Simulation summary

SnGeSeTe (space group P4mm), +3% uniaxial strain along [100] by PBE0 (remark: doubtful: the step to a band edge, which was taken from another method's bands, may not hold here) => calculated E_gap 0.5 eV
LiAgCSe3 (space group Cc, no. 9), at 6 GPa by r2SCAN => calculated E_gap 0.8 eV
AgGaSeTe (space group P3m1), -2.4% uniaxial strain along [0001], other dimensions held by PBE+D3(BJ) => calculated E_gap 0.0 eV
TiZrSnSe6, 2D sheet by PBEsol => calculated E_gap 0.0 eV
LuScAl2O6 (space group Imm2, no. 44), on the lattice of LaScAl2O6 by PBEsol => calculated E_gap 3.6 eV
alpha-AgF2 (space group Pbca, no. 61), -3% uniaxial strain along [100], other dimensions held by r²SCAN+D3(BJ) => calculated E_gap 0.0 eV; vs experiment: unstrained AgF2 (alpha-AgF2, Pbca): band gap 2.2 eV (ceramic, spectroscopic ellipsometry)
HfGeO4 (space group Pmmn, no. 59), on the lattice of HfZrO4 by B3LYP => calculated E_gap 1.9 eV
HfZrV2Si4 (space group Pm) by LDA => calculated E_gap 0.0 eV
K3NbO8 (space group I-42m, no. 121) by PBE0@PBE => calculated E_gap 5.9 eV
cubic PbTiO3, at 2.5 GPa by HSE06 => calculated E_gap 2.7 eV
MnCoNi6 (space group C2/m, no. 12), +0.5% biaxial strain in the (001) plane by PBE => calculated E_gap 0.0 eV
SiO2 (space group P6222), +0.75% biaxial strain in the (10-10) plane by HSE06@PBE => calculated E_gap 7.4 eV; vs experiment: unstrained SiO2 (phase not stated): band gap 9.0 eV (300 K)
BiGaO3 (space group R-3, no. 148) by PBEsol => calculated E_gap 2.9 eV
ordered In1.5Ga0.5O3 (space group R3, no. 146) by HSE06@PBE => calculated E_gap 3.1 eV
Pb3SO6 (space group Cmcm, no. 63) by r²SCAN+rVV10 => calculated E_gap 3.1 eV
PHF2 (space group P212121), at 3 GPa by rev-vdW-DF2 => calculated E_gap 2.8 eV
wurtzite ZnS by HSE06@PBE => calculated E_gap 3.2 eV; vs experiment: band gap 3.91 eV (2H, 2 K, gap at Gamma)
Ba4PbTi5O15 (space group P4/mmm, no. 123), +2.25% biaxial strain in the (001) plane by PBEsol => calculated E_gap 1.6 eV
Ba2Zr2Ti3O12 (space group R-3), +1.5% uniaxial strain along [11-20] by PBEsol => calculated E_gap 2.9 eV
hexagonal WO3 (space group P6/mmm, no. 191) by WC => calculated E_gap 0.6 eV; vs experiment: WO3 (hexagonal, P6/mmm): optical gap 3.17 eV (nanostructure, hydrothermal nanosheet film grown with 20% ethanol, UV-Vis Tauc plot)
Pb3Zr2TiO9 (space group Cm, no. 8) by GLLB-SC => calculated E_gap 4.7 eV
KAgBr2 (space group P-3m1, no. 164), at 3 GPa by PBE0 => calculated E_gap 3.9 eV
ordered In0.25Ga0.5Al0.25As (space group Cm, no. 8), -1.5% uniaxial strain along [001] by HSE06 => calculated E_gap 1.5 eV
BaSrAl7Ge (space group P4mm, no. 99) by PBE+D3 => calculated E_gap 0.0 eV